Calculated properties

Within r2SCAN+U, with faces that a learned potential relaxed and DFT didn't, Ni4LiO8 in C2/m is found to have a formation energy of a 5 nm particle, from slabs that a learned potential relaxed and DFT didn't of -0.878 eV per atom. Within a hybrid's calculation of manganese's light (HSE06 ΔSCF on r2SCAN+U's structure, scaled to measurement), MgCs2SiS4 in C2 is found to have an energy of Mn²⁺'s emission of 1.7 eV. Within r2SCAN, the (20-21) facet of CaO in P63/mmc (remark: may be polar) is found to have a surface energy of 1.33 J/m2. In the lab, CaO (Fm-3m) shows a mean surface energy of 1.31 J/m² (296 K, total surface energy, heat of solution). The (100) facet of TiTlLi3Se4 in Pnma was studied in r2SCAN+rVV10, where its surface energy equals 0.31 J/m2.